First-principles data

formula	space group	theory	result	lab value
H₂YGaO₄	Pm	PBE	ρ_calc 4.675 g cm⁻³; nearest-neighbor distance averaged over all atoms 1.438 angstrom; unit-cell parameter a 4.683 angstrom; cell length b 3.285 angstrom; c-axis length 5.189 angstrom; angle β between the conventional lattice vectors a and c 91.60 degrees	-
TlBiTe2	R-3m	PBE	unit-cell parameter a 4.582 angstrom; c-axis length 24.18 angstrom	a = 4.527 Å (X-ray diffraction)